DFT results

[r²SCAN] Ga4Al2P3As3 (P3m1), +0.5% uniaxial strain along [11-20]: mean electron effective mass = 0.15 electron masses
[RPBE] ordered NbW0.5Mo0.5 (No. 25): density of states within about 0.2 eV of the Fermi level = 0.627 states/eV per atom
[GGA-PBE] WS2 (tungsten(IV) sulfide), 2D sheet, under an in-plane biaxial strain of +0.75%: lowest optical phonon at the zone centre (negative if imaginary) = 286.1 cm⁻¹
[GGA-PBEsol] Sc2GaN3 (No. 164), in the Sc2InN3 lattice: calculated band gap = 0.8 eV
[GGA-PBE] CrTaC2 (No. 123), in the VTaC2 lattice: mean distance to the nearest neighbour = 2.167 Å, mean distance from the Cr site to its 6 nearest neighbours = 2.173 Å
[SCAN] Na4OsN2S (P4/mmm): calculated band gap = 0.0 eV
[GGA-PBEsol] LuPtCu4 (No. 216): lowest optical phonon at the zone centre (negative if imaginary) = 95.15 cm⁻¹
[LDA] ordered W0.5Mo0.5Se1.75Te0.25 (No. 6), (100)-plane biaxial strain: +1.5%, cell clamped out of plane: calculated band gap = 0.8 eV
[LDA] CoPd2Ni3 (No. 38): net magnetic moment = 0.7 μB per atom
[PBE+U] Li4V3GaO8 (No. 12): formation energy = -2.4 eV per atom
[PET-OMAD-S (machine-learned potential)] HfZr2CN2 (No. 156): lowest optical phonon at the zone centre (negative if imaginary) = 123.1 cm⁻¹
[PET-MAD-S 1.6 (machine-learned potential)] 4H-zinc monosulfide, relaxed from P63mc polymorph 1: volume = 20 Å³ per atom [experiment: volume = 19.81 Å³/atom (4-layer polytype, diffraction)]